{"compound": "hcp rhodium", "space_group": "P6_3/mmc, no. 194", "system": "(10-11) face, thickness t = 10.3 Å", "method": "optB88-vdW", "E_vac − EF [eV]": 5.39, "experiment": "Rh (fcc, Fm-3m): work function 4.98 eV (298 K)"}
{"compound": "In3AlO6", "space_group": "R3", "system": "neutral O vacancy (site 1 of 2), 40-atom cell, from the pure elements", "method": "MACE-MPA-0 (machine-learned potential)", "formation enthalpy [eV]": 4.24}
{"compound": "ZnPd2Ti", "space_group": "P4/mmm, no. 123", "system": "(110) face, thickness t = 6.8 Å", "method": "PET-OMAD-S (machine-learned potential)", "surface formation energy [J/m²]": 1.36}
{"compound": "TiP2S6", "space_group": "Fdd2", "system": "neutral Ti vacancy, 36-atom cell, from the pure elements", "method": "SCAN", "remark": "doubtful: it includes the strain energy of another functional's geometry", "formation enthalpy [eV]": 7.45}
{"compound": "ordered Ge1.5Si1.5N4", "space_group": "P-6, no. 174", "system": "neutral Ge monovacancy, calculated in a cell of 28 atoms", "method": "r2SCAN", "computed largest Eg near the Fermi energy [eV]": 1.857, "computed energy of the lowest unoccupied state relative to the highest occupied state [eV]": 0.621}
{"compound": "CrSBr", "space_group": "Pmmn", "system": "sheet, 1 layer", "method": "LDA", "computed energy gap [eV]": 0.28, "experiment": "CrSBr (Pmmn): optical gap 1.33 eV (film, 1 layer, 4 K, micro-photoluminescence)"}
{"compound": "ordered Mg0.8Zn0.2O", "space_group": "C2/m, no. 12", "system": "(100) face, thickness t = 12.9 Å", "method": "MACE-MPA-0 (machine-learned potential)", "surface formation energy [J/m²]": 2.56}
{"compound": "CaH2O2", "space_group": "P-3m1, no. 164", "system": "two-dimensional crystal, 2 monolayers", "method": "r2SCAN+D3(BJ)", "CBM effective mass [mₑ]": 0.76}
{"compound": "Y2O3", "space_group": "R-3c", "system": "(0001) surface, 7.5 Å film", "method": "PBE0@PBE", "computed lowest direct band-gap energy E_dir [eV]": 5.298, "experiment": "bulk Y2O3 (cubic, Ia-3): band gap 5.6 eV"}
{"compound": "CuAu-ordered AgInSe2", "space_group": "P-4m2", "method": "PBEsol", "G_Hill [GPa]": 14.22, "Hill-averaged Young's modulus [GPa]": 39.24, "elastic stiffness c11 [GPa]": 77.94, "elastic stiffness c12 [GPa]": 35.68, "elastic stiffness c13 [GPa]": 48.68, "elastic stiffness c33 [GPa]": 67.85}
{"compound": "monoclinic HfO2", "space_group": "P21/c", "system": "(010) surface, 5.2 Å film", "method": "HSE06", "CBM depth below vacuum [eV]": 1.74, "experiment": "HfO2 (phase not stated): electron affinity 2.7 eV"}
{"compound": "ordered CuIn0.5Al0.5O2", "space_group": "P-3m1, no. 164", "system": "(10-10) face, thickness t = 10.8 Å", "method": "r2SCAN+rVV10", "computed lowest direct band-gap energy E_dir [eV]": 1.124}
{"compound": "Al3SbAs2", "space_group": "P3m1, no. 156", "system": "(11-20) face, thickness t = 6.3 Å", "method": "WC", "remark": "doubtful: it includes the strain energy of another functional's geometry", "surface formation energy [J/m²]": 0.76}
{"compound": "AlBi2TiO6", "space_group": "R-3, no. 148", "method": "PBEsol", "E_form [eV per atom]": -2.11}
{"compound": "ordered In0.75Ga0.25Se0.625S0.375", "system": "two-dimensional crystal", "method": "HSE03", "CBM depth below vacuum [eV]": 4.24}
{"compound": "ordered Sn0.5Ge0.5Se", "space_group": "Pmc2_1, no. 26", "system": "two-dimensional crystal, 1L nanosheet", "method": "HSE06@PBE", "remark": "doubtful", "CBM depth below vacuum [eV]": 3.50}
{"compound": "In2Al7Ni6", "space_group": "R3, no. 146", "method": "PET-OMat-S (machine-learned potential)", "G_Hill [GPa]": 74.99, "Hill-averaged Young's modulus [GPa]": 187.1, "highest phonon frequency at q = 0 for the cell used in the calculation [cm^-1]": 370.5, "energy of mixing ΔE_mix (reference states: Ni2In3 and Ni2Al3, both in space group P-3m1) [meV per atom]": 23.62, "νH": 0.247, "polycrystalline longitudinal sound velocity [km/s]": 6.207}
{"compound": "ordered Sc1.5In1.5YN4", "space_group": "Pm, no. 6", "method": "PET-OMat-S (machine-learned potential)", "transverse sound velocity vt of the polycrystalline aggregate [km/s]": 4.109, "θD^el [K]": 577.7}
{"compound": "ordered AlP0.6As0.4", "space_group": "R3m, no. 160", "system": "As-site Sn (site 1 of 2), 1 of 8 replaced", "method": "PBEsol", "cell parameter a [Å]": 3.931, "unit-cell edge length c [Å]": 48.62, "average distance from the dopant site to its 4 nearest neighbors [Å]": 2.593, "per-atom volume change ΔV/V0 [%]": 1.243}
{"compound": "ScNbSe2Te2", "system": "sheet", "method": "PBEsol", "E_vac − EF [eV]": 5.14}
{"compound": "Cd6S3Se2Te", "space_group": "Cm, no. 8", "system": "neutral S monovacancy (site 1 of 3), 36-atom cell, chemical potentials of the pure elements", "method": "PBE+D3(BJ)", "remark": "doubtful: it includes the strain energy of another functional's geometry", "formation enthalpy [eV]": 2.34}
{"compound": "ordered Sn0.375Si0.125Ge0.5", "space_group": "P3m1, no. 156", "system": "neutral Sn self-interstitial, calculated in a cell of 32 atoms", "method": "PBE", "max. displacement of host atoms [Å]": 2.034}
{"compound": "ordered Mg0.5Zn0.5Se", "space_group": "R3m, no. 160", "method": "SevenNet-0 (machine-learned potential)", "bulk modulus B [GPa]": 51}
{"compound": "ordered In0.75Al0.25P", "space_group": "Amm2, no. 38", "method": "PBE", "highest phonon frequency at q = 0 for the cell used in the calculation [cm^-1]": 379.2}